Simulation summary

- ScAgSe2 (P-421m): HSE06 calculated smallest direct gap 1.429 eV
- PdNiSn4 (R-3m): HSE06 (remark: without LO-TO splitting) highest zone-center phonon 166 cm-1
- KRbZnSe2 (Ima2): AM05 calculated band gap 2.19 eV
- YMn2Ge2 (I4/mmm): BEEF-vdW formation energy -0.48 eV/atom
- La2CuPS5 (Ima2): PET-OMat-S (machine-learned potential) volume 21.1 Å³/atom
- ordered Hf1.25Zr0.75O (Cm): r2SCAN density of states within about 0.4 eV of the Fermi level 0.368 states/eV per atom, highest zone-centre vibration of the computed cell 452.4 cm⁻¹, energy of mixing from Zr2O and Hf2O in the Pnnm structure 2.639 meV/atom
- CdZn4Se2Te3 (R3m): DD-RSH-CAM calculated smallest direct gap 1.904 eV
- VGaCo2 (P4/mmm): LDA calculated band gap 0.00 eV
- Li3As (P6_3/mmc): PET-OMAD-S (machine-learned potential) volume 15.7 Å³/atom [expt.: volume = 16.27 Å³/atom (diffraction)]
- PtNi5 (Cmmm), on the lattice of CoNi5: PET-OMat-S (machine-learned potential) (remark: without LO-TO splitting) highest zone-center phonon 318 cm-1
- CaRhAg (Imma): vdW-DF3-opt1 (remark: doubtful: it includes the strain energy of another functional's geometry) formation energy -0.34 eV/atom
- PbSi6C7 (R3m): PBEsol elastic constant C44 119.1 GPa, Poisson's ratio (Hill average) 0.197, longitudinal speed of sound in a polycrystal 9.057 km/s, transverse speed of sound in a polycrystal 5.564 km/s, elastic Debye temperature 814.5 K
- ordered In0.5Ga0.5As (Cm), (001) biaxial strain, ε = +0.75%: HISS calculated band gap 1.05 eV [expt.: unstrained In0.5Ga0.5As (alloy, F-43m): band gap = 0.81 eV]
- Ge2CdS2Te (P3m1): PET-OMAD-S (machine-learned potential) lowest optical phonon at the zone centre (negative if imaginary) 36.08 cm⁻¹
- Cd3HgS2Se2 (R3m), applied [0001]–[11-20] shear of +2.25%: PBEsol (remark: doubtful: the gap is so narrow that the bands may be crossed or inverted) calculated band gap 0.05 eV
- HfSnO4 (C2/c): r2SCAN static dielectric constant 21.1
- Ti4PtLi (P4/mmm): PET-OMat-S (machine-learned potential) volume 16.9 Å³/atom
- Fe2C (I4/mcm): LDA magnetic moment 1.05 μB/atom [expt.: Fe2C (ε): saturation moment per atom = 1.15 μB]
- Zn3S2Te (I-4m2), (001) biaxial strain, ε = +1.2%: HSE06 calculated band gap 2.16 eV
- B2NP (P-4m2), under an applied pressure of 2 GPa: PBEsol volume 8.5 Å³/atom
- MgSiSb2 (Pna2_1): optB88-vdW formation energy -0.06 eV/atom
- MgTiO3 (Cmcm): PBEsol hole mass (harmonic mean over directions) 0.757 m_e, shear modulus (Hill average) 70.42 GPa, Young's modulus (Hill average) 186.8 GPa, Poisson's ratio (Hill average) 0.326, longitudinal speed of sound in a polycrystal 8.100 km/s [expt.: MgTiO3 (ilmenite structure, R-3): longitudinal speed of sound = 8.38 km/s (polycrystal)]
- MoIr2Si2 (P-3m1): PBEsol formation energy -0.35 eV/atom
- TiCoAl (I4mm): LDA volume 12.8 Å³/atom